fresnoite (Ba2TiSi2O8): calculated and measured properties

### C13
| source | value | notes |
|---|---|---|
| r²SCAN | 50.1 GPa | calculated |
| experiment | 24 GPa | fresnoite, 298 K, constant electric field |

### Lattice constant c
| source | value | notes |
|---|---|---|
| r²SCAN | 5.215 Å | calculated |
| GGA-PBE | 5.313 Å | calculated |
| LDA | 5.107 Å | calculated |
| experiment | 5.21 Å | diffraction |
| experiment | 5.21 Å | fresnoite, single crystal, X-ray diffraction |

### Bulk modulus
| source | value | notes |
|---|---|---|
| r2SCAN+U | 90 GPa | calculated |
| HSE06 | 88 GPa | calculated |
| GGA-PBEsol | 87 GPa | calculated |
| r²SCAN | 90 GPa | calculated |
| experiment | 56.9 GPa | fresnoite, single crystal, 298 K, adiabatic |

### C12
| source | value | notes |
|---|---|---|
| r²SCAN | 94.9 GPa | calculated |
| experiment | 36 GPa | fresnoite, 298 K, constant electric field |
| experiment | 58 GPa | fresnoite, 298 K |

### Volume
| source | value | notes |
|---|---|---|
| MACE-MPA-0 (machine-learned potential) | 15.26 Å³/atom | calculated |
| LDA | 14.08 Å³/atom | calculated |
| PET-MAD-S 1.6 (machine-learned potential) | 14.7 Å³/atom | calculated |
| rigid-ion Morse (force field) | 14.67 Å³/atom | calculated |
| HSE06 | 14.73 Å³/atom | calculated |
| GGA-PBEsol | 14.49 Å³/atom | calculated |
| GGA-PBE | 15.12 Å³/atom | calculated |
| r²SCAN | 14.67 Å³/atom | calculated |
| r2SCAN+U | 14.68 Å³/atom | calculated |
| experiment | 14.55 Å³/atom | diffraction |

### C44
| source | value | notes |
|---|---|---|
| r²SCAN | 25.6 GPa | calculated |
| experiment | 33 GPa | fresnoite, 298 K, constant electric field |

### C66
| source | value | notes |
|---|---|---|
| r²SCAN | 71.5 GPa | calculated |
| experiment | 69.4 GPa | fresnoite, 298 K |
| experiment | 59 GPa | fresnoite, 298 K, constant electric field |

### Lattice constant a
| source | value | notes |
|---|---|---|
| LDA | 8.466 Å | calculated |
| GGA-PBE | 8.622 Å | calculated |
| r²SCAN | 8.554 Å | calculated |
| experiment | 8.518 Å | fresnoite, single crystal, X-ray diffraction |
| experiment | 8.521 Å | fresnoite, tetragonal, single crystal |

### Shear modulus
| source | value | notes |
|---|---|---|
| r²SCAN | 41 GPa | calculated |
| r2SCAN+U | 40 GPa | calculated |
| HSE06 | 37.2 GPa | calculated |
| GGA-PBEsol | 33 GPa | calculated |
| experiment | 42.1 GPa | fresnoite, 298 K, isotropic average, constant electric field |
| experiment | 43.3 GPa | fresnoite, 298 K, isotropic average |

### Density
| source | value | notes |
|---|---|---|
| LDA | 4.561 g/cm³ | calculated |
| GGA-PBEsol | 4.47 g/cm³ | calculated |
| GGA-PBE | 4.261 g/cm³ | calculated |
| r2SCAN+U | 4.41 g/cm³ | calculated |
| r²SCAN | 4.41 g/cm³ | calculated |
| HSE06 | 4.39 g/cm³ | calculated |
| experiment | 4.45 g/cm³ | fresnoite, single crystal, synthetic |
| experiment | 4.43 g/cm³ | fresnoite |
| experiment | 4.446 g/cm³ | fresnoite, tetragonal, single crystal |